Computed values

With PBE+D4+U, we obtain for CuSiO₃ (No. 72) a highest spin magnetic moment among all atomic sites of 0.780 Bohr magnetons.
Calculations on B-Nb₂O₅ (-1.5% axial strain in the [100] direction) with BLYP yield an electron effective mass m* of 1.26 m_0. In experiments on Nb2O5 (α), the electron mass is 4 m_e (oxygen-deficient, n-type, Seebeck effect).
Calculations on Li₂PdO₂ (No. 71) with HSEsol yield a calculated direct band gap of 3.639 eV.
Calculations on vacancy-ordered double perovskite Cs₂PtCl₆ with PBEsol yield a volume per atom of 29.4 Å3/atom. In the lab, Cs2PtCl6 (Fm-3m) shows a volume of 29.41 Å³/atom (diffraction).
With PBE, we obtain for ordered Cd₀.₅Hg₀.₅S (No. 156) a volume per atom of 26.5 Å3/atom.
With PBEsol, we obtain for TaSbO₅ (No. 38) (-0.8% axial strain in the [010] direction) a volume per atom of 13.8 Å3/atom.
Calculations on W (Fm-3m) with PBEsol yield a volume per atom of 16.0 Å3/atom. Experimentally, W (Im-3m) has a volume of 15.85 Å³/atom (298 K, diffraction).
With PBEsol, we obtain for TiMoH (Amm2) an a of 4.132 Å, a b-axis lattice constant of 3.383 Å, a c-axis length of 4.872 Å, a ρ of 7.063 g/cm³, an average distance from each atom to its closest neighbor of 1.915 Å and a min. H–1NN distance of 1.797 Å.
Calculations on SrRuO₃ (No. 74) with AM05 yield an electronic density of states near the Fermi level (within about 0.2 eV) of 0.521 states/eV per atom, a spin polarization near EF of -28.06 % and a highest spin magnetic moment among all atomic sites of 1.271 Bohr magnetons. Measurements on SrRuO3 (Pnma) find an ordered moment of 1.4 μB (for Ru, at a low temperature, by neutron diffraction, on a powder).
With LAK, we obtain for TiMoN2 (P-6m2) an electronic density of states near the Fermi level (within about 0.2 eV) of 0.569 states/eV per atom and a mean Fermi speed of 2.446 10⁵ m/s.
With r2SCAN, we obtain for SiO₂ (No. 139) an a of 8.941 Å, a c-axis length of 5.233 Å, a ρ of 1.908 g/cm³, an average distance from each atom to its closest neighbor of 1.603 Å, a min. Si–1NN distance of 1.601 Å and a longest Si–X distance (X = first-shell neighbor) of 1.608 Å. Experiment gives SiO2 (α tridymite, C2/c) a density of 2270 kg/m³, or 2.27 g/cm³.
Calculations on Ta₅Fe₄P₄ (No. 87) with PBE yield a volume per atom of 13.2 Å3/atom.